| compound | symmetry | system | theory | result | experiment |
|---|---|---|---|---|---|
| hexagonal BN | P-6m2 | - | GFN1-xTB (tight binding) | calculated direct gap E<sub>g</sub>,dir 3.972 eV | BN (hexagonal layered, P63/mmc): smallest direct gap = 6.36 eV (film, 300 K, photocurrent excitation spectroscopy) |
| Ti2IClBr4 | Pm | on the lattice of Zr2IClBr4 | MGGAC | calculated direct gap E<sub>g</sub>,dir 0.699 eV | - |
| monoclinic HI<sub>2</sub>Tl | C2/c | - | DFT-HSE06 | calculated direct gap E<sub>g</sub>,dir 3.920 eV | - |
| orthorhombic Ge<sub>2</sub>HfO<sub>8</sub>Pb | Cmmm | at the lattice parameters of HfSnGe<sub>2</sub>O<sub>8</sub> | DFT-HSE06 | calculated direct gap E<sub>g</sub>,dir 2.975 eV | - |
| trigonal P<sub>2</sub>Se<sub>3</sub> | P-3m1 | at the lattice parameters of As<sub>2</sub>Se<sub>3</sub> | r2SCAN+D3(BJ) | calculated direct gap E<sub>g</sub>,dir 0.616 eV | - |
| trigonal HfO<sub>6</sub>Sn<sub>2</sub> | P-31m | at the lattice parameters of HfPt<sub>2</sub>O<sub>6</sub> | TASK | calculated direct gap E<sub>g</sub>,dir 5.173 eV | - |
| gamma-Ge<sub>3</sub>N<sub>4</sub> | Fd-3m | under uniaxial strain of -1% in the [001] direction | DFT-HSE06 | calculated direct gap E<sub>g</sub>,dir 3.428 eV; E(ε) − E(0) 0.967 meV/atom; uniaxial stress σ (positive in tension) -3.151 GPa | - |
| tetragonal HfO<sub>3</sub>Sr | I4/mcm | (100) in-plane biaxial strain of +1.5% | DFT-HSE06 | calculated direct gap E<sub>g</sub>,dir 5.537 eV | HfO3Sr (Pnma): band gap = 6.1 eV (film, spectroscopic ellipsometry) |
| monoclinic AgBa<sub>2</sub>Cd<sub>2</sub>CuS<sub>5</sub> | Cm | (001) in-plane biaxial strain of +2.25% | GW (G0W0@r2SCAN) | calculated direct gap E<sub>g</sub>,dir 1.760 eV | - |
| rhombohedral N<sub>2</sub>SiZn | R3m | at a pressure of 5 GPa | DSH | calculated direct gap E<sub>g</sub>,dir 2.444 eV | - |
| trigonal Br<sub>6</sub>HgInNa | P312 | - | DD-PBE0 | calculated direct gap E<sub>g</sub>,dir 3.969 eV | - |
| hexagonal PtS<sub>2</sub> | P6<sub>3</sub>mc | (0001) in-plane biaxial strain of +1.6% | r2SCANh | calculated direct gap E<sub>g</sub>,dir 1.716 eV | - |
| tetragonal GaSbSe<sub>4</sub> | P-42c | at the lattice parameters of GaPSe<sub>4</sub> | r2SCAN+D3(BJ) | calculated direct gap E<sub>g</sub>,dir 1.266 eV | - |
| trigonal CaSn<sub>2</sub>Te<sub>3</sub> | P-3m1 | - | DSH | calculated direct gap E<sub>g</sub>,dir 0.867 eV | - |
| GeSi2 | P-3m1 | at 1.5 GPa | DFT-HSE06 | calculated direct gap E<sub>g</sub>,dir 2.002 eV | - |
| Ba2SnPbO6 | C2/m | +1% uniaxial strain along [100] | DFT-HSE06 | calculated direct gap E<sub>g</sub>,dir 1.335 eV; E(ε) − E(0) 0.918 meV/atom; uniaxial stress σ (positive in tension) 1.986 GPa | - |
| tetragonal CdGeS<sub>4</sub>Tl<sub>2</sub> | I-42m | - | GW (G0W0@HSE06) | calculated direct gap E<sub>g</sub>,dir 2.049 eV | - |
| cubic PtSiTi | F-43m | (001) in-plane biaxial strain of +0.5% | GW (G0W0@r2SCAN) | calculated direct gap E<sub>g</sub>,dir 2.333 eV | - |
| 8H-CSi | P6<sub>3</sub>mc | at a pressure of 2 GPa | DFT-HSE06 | calculated direct gap E<sub>g</sub>,dir 3.854 eV | CSi (3C, F-43m) at ambient pressure: smallest direct gap = 6.0 eV (298 K) |
| trigonal Ag<sub>2</sub>SrTe<sub>2</sub> | P-3m1 | - | GW (G0W0@r2SCAN) | calculated direct gap E<sub>g</sub>,dir 1.833 eV | - |
| tetragonal AlGa<sub>2</sub>InSb<sub>4</sub> | P-42m | (001) in-plane biaxial strain of +1% | DFT-HSE06 | calculated direct gap E<sub>g</sub>,dir 0.619 eV; E(ε) − E(0) 1.558 meV/atom; average of the two in-plane principal stresses (tension taken as positive) 0.809 GPa | - |
| monoclinic As<sub>3</sub>Be<sub>2</sub>PSn<sub>2</sub> | C2 | (001) in-plane biaxial strain of -1.5% | DFT-HSE06 | calculated direct gap E<sub>g</sub>,dir 1.400 eV; E(ε) − E(0) 4.535 meV/atom; average of the two in-plane principal stresses (tension taken as positive) -2.292 GPa | - |
| HfZrS4 | P-3m1 | - | MS0 | calculated direct gap E<sub>g</sub>,dir 1.896 eV | - |
| In4Se5S | Cm | -2.4% uniaxial strain along [010] | HSE06+D3(BJ) | calculated direct gap E<sub>g</sub>,dir 1.369 eV; E(ε) − E(0) 4.351 meV/atom; uniaxial stress σ (positive in tension) -2.435 GPa | - |
| tetragonal HfO<sub>8</sub>Sn<sub>3</sub> | P-4m2 | under uniaxial strain of -0.5% in the [001] direction | DD-r2SCANH | calculated direct gap E<sub>g</sub>,dir 5.514 eV | - |
| Cs4LiI5 | R-3m | - | HISS+SOC | calculated direct gap E<sub>g</sub>,dir 4.604 eV | - |
| rhombohedral Al<sub>2</sub>Ga<sub>2</sub>N<sub>5</sub>Sc | R3m | (0001) in-plane biaxial strain of -1% | SCAN | calculated direct gap E<sub>g</sub>,dir 3.041 eV | - |
| MgCdO2 | Pmmn | - | LDA (VWN) | calculated direct gap E<sub>g</sub>,dir 1.586 eV | - |
| tetragonal AlP | P4<sub>2</sub>/mnm | under uniaxial strain of -1.5% in the [001] direction | TASK | calculated direct gap E<sub>g</sub>,dir 3.185 eV | unstrained AlP (F-43m): smallest direct gap = 3.56 eV (300 K) |
| 2H-Te<sub>2</sub>W | - | (0001) in-plane biaxial strain of +1.6% | mBJ | calculated direct gap E<sub>g</sub>,dir 0.888 eV | - |
| hexagonal Br<sub>2</sub>IRb | P6<sub>3</sub>/mmc | at the lattice parameters of KIBr<sub>2</sub> | SCAN | calculated direct gap E<sub>g</sub>,dir 2.120 eV | - |
| monoclinic RbK2TlBr4 | P2/m | on the lattice of RbK2TlCl4 | DFT-HSE06 | calculated direct gap E<sub>g</sub>,dir 4.644 eV | - |